Simulation summary

We ran HSE on Pd5Pt in P4/mmm (at the lattice parameters of Pd5Ni) and found that its density of states within about 0.2 eV of the Fermi level is 1.293 states/eV per atom.
When Ba3SiS5 in I4/mcm is calculated with mBEEF, the formation energy is -1.98 eV/atom.
Experiment gives YZnAsO (P4/nmm) a band gap of 1.9 eV (optical). When YZnAsO in R-3m is calculated with GGA-PBEsol, the calculated band gap is 0.67 eV.
When LaYSc2Ge2O10 in C2 is calculated with rVV10, the mean electron effective mass is 0.46 m_e.
When CaNi2LiZn2 in P-3m1 is calculated with MACE-MPA-0 (machine-learned potential), the volume is 16.7 Å³/atom.
We ran r²SCAN on BeHg2ZnTe4 in R3m (-1.2% (10-10) biaxial strain) and found that its lattice constant a is 4.419 Å, its lattice constant c is 43.15 Å, its density is 6.813 g/cm³, its mean distance to the nearest neighbour is 2.623 Å, its shortest distance from Te to its first shell of neighbours is 2.423 Å and its longest distance from Te to its first shell of neighbours is 2.788 Å.
When Cu3TiS2Te2 in Cmm2 is calculated with PET-OMAD-S (machine-learned potential), the volume is 21.8 Å³/atom.
We ran HSE on LiAg3Ge2O6 in P21 and found that its formation energy is -1.14 eV/atom.
We ran HSE on TiRh2Al3 in Pm and found that its volume is 14.5 Å³/atom.
When Hf2Zr2O in P-3m1 is calculated with LDA, the formation energy is -1.17 eV/atom.
When IrPt4 in I4/m (uniaxial strain ∥ [110]: -1%) is calculated with MS-PBEl, the density of states within about 0.2 eV of the Fermi level is 1.445 states/eV per atom, the energy relative to the unstrained cell is 1.301 meV/atom and the uniaxial stress, positive in tension is -2.884 GPa.
When RbKLiBi in P21/m is calculated with HSE, the calculated band gap is 0.84 eV.
We ran HSE on Cu2HfS3 in C2/m and found that its calculated band gap is 1.73 eV.
When L12 ZrAl3 (at the lattice parameters of ZrPt3) is calculated with GGA-PBEsol (remark: without LO-TO splitting), the highest zone-center phonon frequency is 362 cm-1.
Experimentally, LiGaO2 (Pna21) has a band gap of 5.2 eV. We ran B3PW91 on LiGaO2 in I41/amd and found that its calculated smallest direct gap is 5.785 eV.
When VB4 in Immm is calculated with PET-OMat-S (machine-learned potential), the formation energy is -0.30 eV/atom.
We ran HSE on MnFe2Al3 in P4/mmm (under 8 GPa pressure) and found that its density of states within about 0.2 eV of the Fermi level is 0.322 states/eV per atom and its spin polarisation near the Fermi level is -28.37 %.
When ZrSn2Se6 in R-3 (at the lattice parameters of TiSn2Se6) is calculated with rVV10, the lowest optical phonon at the zone centre (negative if imaginary) is 11.38 cm⁻¹.
We ran PET-OMat-S (machine-learned potential) on HfNi2Si2 in I4/mmm (uniaxial strain ∥ [001]: +1%) and found that its volume is 13.5 Å³/atom.
We ran HISS on chalcopyrite CdSiAs2 (-1% (100) biaxial strain) (remark: without LO-TO splitting) and found that its highest zone-center phonon frequency is 417 cm-1.
We ran PET-OMat-S (machine-learned potential) on Fe3Al2Ge in P-3m1 (at the lattice parameters of Fe3Al2Si) and found that its lowest optical phonon at the zone centre (negative if imaginary) is 182.4 cm⁻¹.
When Ba2Ag in I4/mmm is calculated with PET-OMAD-S (machine-learned potential), the shear modulus (Hill average) is 9.89 GPa, the Young's modulus (Hill average) is 24.38 GPa, the elastic constant C11 is 33.48 GPa, the elastic constant C12 is 9.09 GPa, the elastic constant C13 is 7.13 GPa and the elastic constant C33 is 24.63 GPa.
When MgScRh in I4mm is calculated with r²SCAN (remark: doubtful), the resistivity from phonons at 300 K (in the basal plane) is 30.41 μΩ cm, the resistivity from phonons at 300 K (along c) is 20.57 μΩ cm, the electron-phonon coupling constant λ is 0.083 and the electrons' mean free path at 300 K is 22.98 nm.
We ran BEEF-vdW on K2GeBr4 in C2/m (under biaxial strain of +1% in the (001) plane, other dimensions fixed) and found that its calculated smallest direct gap is 2.617 eV.
When SrScAgSe3 in Cmcm is calculated with SevenNet-0 (machine-learned potential), the shear modulus (Hill average) is 16.55 GPa, the Young's modulus (Hill average) is 44.37 GPa, the Poisson's ratio (Hill average) is 0.340, the longitudinal speed of sound in a polycrystal is 3.544 km/s, the transverse speed of sound in a polycrystal is 1.744 km/s and the elastic Debye temperature is 201.4 K.
We ran vdW-DF-cx on Zr3Se5Te in P3m1 (remark: doubtful: it includes the strain energy of another functional's geometry) and found that its formation energy is -1.34 eV/atom.
When ScSO in Cm is calculated with HSE (remark: doubtful: it includes the strain energy of another functional's geometry), the energy of mixing from ScO2 and ScS2 in the C2/m structure is 104.4 meV/atom.
In experiments on ScAlO3 (Pnma), the volume is 9.30 Å³/atom (283 K, diffraction). We ran HSE on ScAlO3 in P21/m and found that its volume is 11.8 Å³/atom.
When VNO in P21/c is calculated with MS0, the hole mass (harmonic mean over directions) is 0.861 m_e.
We ran HSE on ordered NbSe0.5S0.5 in Pmm2 and found that its density of states within about 0.4 eV of the Fermi level is 0.468 states/eV per atom, its highest zone-centre vibration of the computed cell is 381.0 cm⁻¹ and its energy of mixing from NbS and NbSe in the P-6m2 structure is -20.18 meV/atom.
We ran GW (G0W0 from r2SCAN) on GeAs2Te4 in R-3m (remark: doubtful) and found that its calculated smallest direct gap is 0.495 eV.
We ran SCAN+rVV10 on Ni5SiAs in P4/mmm (-1% uniaxial strain along [001]) and found that its density of states within about 0.2 eV of the Fermi level is 0.545 states/eV per atom.